{"compound": "ZrPbS3", "space_group": "Pnma, no. 62", "system": "ε_biax = -2.4% in the (010) plane", "method": "GGA-PBE", "mh* (harmonic average over directions) [m0]": 0.857, "strain-induced change in total energy [meV/atom]": 5.335, "avg. in-plane stress (+ = tension) [GPa]": -1.421}
{"compound": "VTi4CN4", "space_group": "R3m, no. 160", "system": "under uniaxial strain of +1% in the [0001] direction", "method": "GFN1-xTB (tight binding)", "volume per atom [A^3/atom]": 8.8}
{"compound": "B1 hafnium(III) nitride", "method": "GGA-PBE", "remark": "without LO-TO splitting", "ω_max(Γ) [cm-1]": 490}
{"compound": "SnGeO4", "space_group": "P-421m, no. 113", "method": "LAK", "theoretical lowest direct band-gap energy E_dir [eV]": 1.898}
{"compound": "In4AlAsSb4", "space_group": "R-3m", "method": "GGA-PBEsol", "D(E) averaged from about 0.2 eV below to about 0.2 eV above EF [states/eV per atom]": 0.587}
{"compound": "Cu3W4", "space_group": "Fmm2, no. 42", "method": "vdW-DF-cx", "remark": "doubtful: it includes the strain energy of another functional's geometry", "E_f [eV per atom]": 0.28}
{"compound": "SC16 gallium monoarsenide", "space_group": "Pa-3, no. 205", "system": "P = 1 GPa", "method": "PET-OMat-S (machine-learned potential)", "volume per atom [A^3/atom]": 21.6, "experiment": "GaAs (F-43m) at ambient pressure: volume 22.59 Å³/atom (diffraction)"}
{"compound": "In5ScN6", "space_group": "R3", "method": "SevenNet-l3i5 (machine-learned potential)", "single-crystal elastic constant C44 [GPa]": 42.91, "ν_VRH": 0.336, "polycrystalline P-wave velocity [km s⁻¹]": 5.531, "shear sound speed (polycrystalline) [km s⁻¹]": 2.746, "θD from the mean sound velocity [K]": 365.3}
{"compound": "FeZnO2", "space_group": "P4/mmm, no. 123", "method": "PET-OMat-S (machine-learned potential)", "frequency of the lowest Γ-point optical mode (negative values denote imaginary frequencies) [cm-1]": 115.2}
{"compound": "VTi", "space_group": "P-6m2, no. 187", "method": "GGA-PBEsol", "a-axis lattice constant [angstrom]": 2.754, "unit cell dimension c [angstrom]": 4.550, "density ρ [g/cm³]": 5.488, "average nearest-neighbor distance [angstrom]": 2.754}
{"compound": "orthorhombic indium(II) sulfide", "space_group": "Pnnm, no. 58", "method": "LDA", "volume per atom [A^3/atom]": 22.4, "experiment": "volume 23.29 Å³/atom (diffraction)"}
{"compound": "ZnHgCdS3", "space_group": "P3m1, no. 156", "method": "Stillinger-Weber (force field)", "arithmetic mean of the Voigt and Reuss shear moduli [GPa]": 32.73, "Young's modulus (Voigt–Reuss–Hill average) [GPa]": 85.99, "single-crystal elastic constant C11 [GPa]": 127.5, "single-crystal elastic constant C12 [GPa]": 53.31, "single-crystal elastic constant C13 [GPa]": 50.87, "single-crystal elastic constant C33 [GPa]": 127.8}
{"compound": "NbTaN2", "space_group": "P-6, no. 174", "method": "PET-OMat-S (machine-learned potential)", "compression modulus [GPa]": 293}
{"compound": "Ge2Si", "space_group": "Imm2", "method": "HSE", "theoretical lowest direct band-gap energy E_dir [eV]": 1.748}
{"compound": "GeSi3", "space_group": "R3m, no. 160", "method": "GGA-PBE", "volume per atom [A^3/atom]": 21.1}
{"compound": "PtCo2Si6", "space_group": "I4/mmm, no. 139", "method": "revPBE", "D(E) averaged from about 0.2 eV below to about 0.2 eV above EF [states/eV per atom]": 0.286}